Calculated properties

Calculations on rock-salt GaP (Fm-3m) with PET-MAD-S 1.6 (machine-learned potential) yield a relative energy vs. the sphalerite-type polymorph of 493.8 meV per atom.
With DFT (PBE), we obtain for Ba2TiMnSb4 (barium titanium manganese antimonide) (I-4m2) (+1.5% shear strain between [110] and [001]) (remark: doubtful) a near-Fermi-level density of states (DOS, window half-width ≈ 0.2 eV) of 0.523 states/eV per atom, a degree of spin polarisation around EF of -79.71 %, a largest local spin magnetic moment μ_spin of 3.618 μB, a strain-induced change in total energy of 0.533 meV per atom and a shear stress τ of 0.372 GPa.
With DFT (PBEsol), we obtain for intermetallic FeCoNi (P3m1) (-1.5% uniaxial strain along [0001]) a lattice constant a of 2.467 Å, a c-axis lattice parameter of 6.006 Å, a D_calc of 9.103 g/cm³, an average distance from each atom to its closest neighbor of 2.449 Å, a smallest first-neighbour distance of nickel of 2.445 Å and a longest Ni bond length in the first coordination shell of 2.467 Å.
Calculations on In2AlAs2Sb (Imm2) with HSE06 hybrid DFT yield a calculated lowest direct bandgap of 0.599 eV.
Calculations on TaNb2WC4 (tantalum niobium tungsten carbide) (Pmm2) with MACE-MPA-0 (machine-learned potential) yield a volume per atom of 11.3 Å³ per atom.
Calculations on Mg4SSe2Te (Pm) with PBE+rVV10L yield a calculated bandgap energy of 1.97 eV.
Calculations on intermetallic NiW3 (Fm-3m) (on the lattice of TaW3) with DFT-LDA yield a total magnetic moment per atom of 0.00 μB/atom.
With PET-OMat-S (machine-learned potential), we obtain for TaNbC2 (tantalum niobium carbide) (P-6m2) an enthalpy of formation of -0.41 eV atom⁻¹.
Calculations on L12 ScPd3 (Pm-3m) with SCAN yield a volume per atom of 15.6 Å³ per atom. Experiment gives it a volume of 15.50 Å³/atom (diffraction).
Calculations on Ba2TiSnO6 (barium titanium tin oxide) (Pmm2) (at 6 GPa) with DFT (PBE) yield a longest Sn bond length in the first coordination shell of 2.093 Å and a ΔV/V of -4.220 %.
Calculations on a free-standing 2D crystal of Sn2Se3S with HSE06 hybrid DFT yield an E_vac − E_CBM of 5.28 eV.
Calculations on intermetallic Pb3Sn (C2/m) with r2SCAN meta-GGA yield a lowest ω_opt(Γ) (< 0 if imaginary) of 21.61 1/cm.
With DFT (PBE), we obtain for ZrCoSi2 (zirconium cobalt silicide) (Pmn2_1) a near-Fermi-level density of states (DOS, window half-width ≈ 0.2 eV) of 0.458 states/eV per atom.
Calculations on MgSiP2 (I-42d) (on the lattice of MgSiAs2) with GLLB-SC yield a calculated bandgap energy of 2.87 eV. In the lab, unstrained MgSiP2 (chalcopyrite, I-42d) shows a band gap of 2.34 eV (UV-vis-NIR transmittance).
With r2SCAN meta-GGA, we obtain for LiCuTi4S8 (lithium copper titanium sulfide) (F-43m) (remark: doubtful) a near-Fermi-level density of states (DOS, window half-width ≈ 0.4 eV) of 0.483 states/eV per atom.
Calculations on BaCaTiSnO6 (I-4) with SevenNet-0 (machine-learned potential) yield a volume per atom of 13.1 Å³ per atom.
Calculations on Mn6AuGaC2 (manganese gold gallium carbide) (P4/mmm) (+1% biaxial strain in the (100) plane, other dimensions held) with optB88-vdW (remark: doubtful: it includes the strain energy of another functional's geometry) yield a strain-induced change in total energy of 2.943 meV per atom.
With PET-MAD-S 1.6+D3(BJ) (machine-learned potential), we obtain for Sc5InN6 (C2/m) (+1% biaxial strain in the (001) plane) a strain-induced change in total energy of 2.925 meV per atom and a half-trace of the in-plane stress tensor (compression negative) of 4.014 GPa.
With r2SCAN meta-GGA, we obtain for intermetallic Ag2CoSn (Fm-3m) (remark: doubtful) a near-Fermi-level density of states (DOS, window half-width ≈ 0.2 eV) of 1.284 states/eV per atom, a mean carrier speed at the Fermi energy of 2.253 10⁵ m/s and a degree of spin polarisation around EF of -80.61 %.
Calculations on Hf3GeO8 (Pmmm) with SevenNet-0 (machine-learned potential) yield an enthalpy of formation of -3.04 eV atom⁻¹.
Calculations on intermetallic RuCo11 (Pmm2) (-1% biaxial strain in the (001) plane) with r2SCAN meta-GGA yield a total magnetic moment per atom of 1.65 μB/atom.
With PBE+U, we obtain for PtB2CrO6 (R-3) an enthalpy of formation of -2.09 eV atom⁻¹.
With DFT (PBE), we obtain for Li2Cd2NP (R3m) (remark: doubtful: it includes the strain energy of another functional's geometry) an enthalpy of formation of -0.14 eV atom⁻¹.
Calculations on rutile GeO2 (P4_2/mnm) (-3.6% uniaxial strain along [001]) with DFT (PBEsol) yield a lattice constant a of 4.485 Å, a c-axis lattice parameter of 2.783 Å, a D_calc of 6.206 g/cm³, an average distance from each atom to its closest neighbor of 1.855 Å, a smallest first-neighbour distance of oxygen of 1.855 Å and a longest O bond length in the first coordination shell of 1.945 Å. As measured, unstrained GeO2 (tetragonal, P42/mnm) has a = 4.388, c = 2.859 Å (X-ray diffraction) and a density of 6.239 g/cm³ (298 K).